DFT results

LaAlSc2O6 in R32
functional: MACE-MPA-0 (machine-learned potential)
volume: 12.7 Å³/atom

ordered Cd0.5Mg0.5Se0.5Te0.5 in P4/mmm
functional: PET-OMAD-S (machine-learned potential)
volume: 24.1 Å³/atom

V2GaN MAX phase, -2% uniaxial strain along [0001]
functional: DFT-PBE
volume: 11.8 Å³/atom

cubic ZnTe
functional: DFT (LDA)
volume: 27.1 Å³/atom
experiment: volume 28.08 Å³/atom (diffraction)

K2TaVO6 in Amm2, -2.25% biaxial strain in the (001) plane
functional: DFT-PBEsol
volume: 11.9 Å³/atom

β-Si3N4, -1% biaxial strain in the (10-10) plane
functional: DFT-PBEsol
volume: 10.3 Å³/atom
experiment: unstrained Si3N4 (P63/m): volume 10.42 Å³/atom (diffraction)

Cs2SnPbI6 in P4/mmm
functional: PET-MAD-S 1.6 (machine-learned potential)
volume: 49.7 Å³/atom

RuO2 in I41/amd
functional: DFT-PBEsol
volume: 11.8 Å³/atom
experiment: RuO2 (P42/mnm): volume 10.46 Å³/atom (diffraction)